{"formula": "monoclinic Hf2ZrS6", "sg": "C2/m", "case": "-0.5% isotropic strain within the (001) plane", "xc": "PET-OMAD-S+D3(BJ) (machine-learned potential)", "total energy per atom referenced to zero strain [meV atom⁻¹]": 0.538, "mean in-plane normal stress in the tension-positive convention [GPa]": -0.821}
{"formula": "tetragonal Hf2ZrTiSe8", "sg": "I-42m", "xc": "DFT (PBEsol)", "minimum optical phonon frequency ω_min at the Γ point (imaginary modes negative) [cm^-1]": -38.02}
{"formula": "trigonal copper aluminum telluride", "sg": "P3m1", "case": "-1% isotropic strain within the (0001) plane", "xc": "DFT (PBEsol)", "out-of-plane strain ε_⊥ for the (0001) orientation [%]": 0.589}
{"formula": "GaBP2", "sg": "P-6m2", "xc": "rVV10", "electron band mass [m_e]": 0.36}
{"formula": "Sn4S7Se", "sg": "P3m1", "case": "+1.5% uniaxial strain along [0001]", "xc": "PBE+D3(BJ)", "unit cell dimension a [angstrom]": 3.684, "c [angstrom]": 23.72, "theoretical density [g/cc]": 4.636, "mean nearest-neighbour distance [angstrom]": 2.597, "minimum first-shell coordination distance d_min of Se [angstrom]": 2.687, "longest center-to-vertex distance in the Se coordination polyhedron [angstrom]": 2.687}
{"formula": "Hf2CrN3", "sg": "P-3m1", "xc": "DFT (PBE)", "remark": "not the ground state", "formation energy per atom [eV/atom]": -1.31}
{"formula": "orthorhombic silver(I) nitrite", "sg": "Imm2", "case": "+2.4% strain along the [100] axis, no transverse cell relaxation", "xc": "r²SCAN+D4", "hole effective mass m_h* harmonically averaged over directions [m_e]": 1.684, "total energy per atom referenced to zero strain [meV atom⁻¹]": 0.101, "axial stress under uniaxial loading (tensile positive) [GPa]": 0.738}
{"formula": "rhombohedral SnGeSi6", "sg": "R3m", "case": "under 3 GPa pressure", "xc": "hybrid DFT (HSE06)", "theoretical energy gap [eV]": 0.77}
{"formula": "LiGaVS4", "sg": "Imma", "case": "+3% biaxial strain in the (100) plane", "xc": "DFT (PBEsol)", "magnetic moment [μ_B/atom]": 0.14}
{"formula": "monoclinic GeSi7", "sg": "C2/m", "case": "-1.5% isotropic strain within the (010) plane", "xc": "DFT (r2SCAN)", "total energy per atom referenced to zero strain [meV atom⁻¹]": 6.441, "mean in-plane normal stress in the tension-positive convention [GPa]": -3.373}
{"formula": "orthorhombic FeCoNi2B2", "sg": "Fmm2", "xc": "DFT-LDA", "electronic DOS in a window of about ±0.2 eV centered on the Fermi energy [states/eV per atom]": 1.064, "spin polarization near the Fermi level [%]": -28.08, "maximum local spin moment [μB]": 1.336}
{"formula": "monoclinic C2SiN4", "sg": "Pm", "xc": "PET-OMAD-S (machine-learned potential)", "remark": "doubtful: the cell isn't fully relaxed", "formation energy per atom [eV/atom]": 0.07}
{"formula": "rhombohedral Sc2InGaO6", "sg": "R3", "case": "-2.25% biaxial (0001) strain at constant perpendicular cell length", "xc": "DFT (PBE)", "electron band mass [m_e]": 0.52}
{"formula": "beta-lithium gallium oxide", "xc": "DFT (PBEsol)", "unit cell dimension a [angstrom]": 5.401, "lattice constant b [angstrom]": 6.370, "c [angstrom]": 5.016, "theoretical density [g/cc]": 4.182, "mean nearest-neighbour distance [angstrom]": 1.879, "experiment": "a = 5.402, b = 6.372, c = 5.007 Å (orthorhombic wurtzite-like, 300 K, Pna21 setting, on the paper's own axes), density = 4.187 g/cm³ (orthorhombic, point group mm2, single crystal)"}
{"formula": "sodalite-type magnesia", "xc": "GW (G₀W₀@PBE)", "theoretical direct band gap [eV]": 5.426, "experiment": "MgO (Fm-3m): band gap = 7.8 eV (direct)"}
{"formula": "hexagonal LaCo2B", "sg": "P6222", "xc": "DFT (PBE)", "V/N [Å3/atom]": 14.2}
{"formula": "trigonal CdHgTe2", "sg": "P3m1", "case": "+0.5% isotropic strain within the (0001) plane", "xc": "DFT-LDA", "total energy per atom referenced to zero strain [meV atom⁻¹]": 0.420, "mean in-plane normal stress in the tension-positive convention [GPa]": 0.397}
{"formula": "rhombohedral Ga4AlAs5", "sg": "R3m", "xc": "PET-MAD-S 1.6 (machine-learned potential)", "remark": "without LO-TO splitting", "ω_max(Γ) [cm^-1]": 374}
{"formula": "tetragonal ScB2AlN4", "sg": "P-42m", "xc": "DFT (PBE)", "remark": "without LO-TO splitting", "ω_max(Γ) [cm^-1]": 854}
{"formula": "PdCo2Ni", "sg": "P4/mmm", "xc": "PET-OMat-S (machine-learned potential)", "single-crystal elastic constant C44 [GPa]": 113.5, "Voigt-Reuss-Hill Poisson ratio ν_VRH": 0.294, "speed of sound (longitudinal, polycrystalline) [km s⁻¹]": 5.396, "v_t (polycrystal) [km s⁻¹]": 2.913, "Debye temperature derived from elastic moduli [K]": 421.7}
{"formula": "tetragonal stannic oxide", "sg": "P42/nmc", "xc": "mBJ", "hole effective mass m_h* harmonically averaged over directions [m_e]": 1.259}
{"formula": "orthorhombic HfZr3O8", "sg": "Pmm2", "xc": "WC", "remark": "doubtful: it includes the strain energy of another functional's geometry", "formation energy per atom [eV/atom]": -3.52}
{"formula": "In4Ga3BN8", "sg": "Pm", "xc": "DFT (PBEsol)", "remark": "doubtful: it includes the strain energy of another functional's geometry", "formation energy per atom [eV/atom]": -0.36}
{"formula": "cadmium(II) bromide", "case": "nanosheet", "xc": "DFT (PBEsol)", "remark": "doubtful", "hole effective mass m_h* harmonically averaged over directions [m_e]": 0.839}